## tetragonal Cl1 Ho1 O1 (P4/nmm)
DFT (r2SCAN) results
volume: 17 Å³ per atom
observed: volume 16.68 Å³/atom (diffraction)

## orthorhombic Mn3 O12 P3 Sr1 (Imma)
r²SCAN+U results
volume: 13 Å³ per atom
observed: volume 12.40 Å³/atom (296 K, diffraction)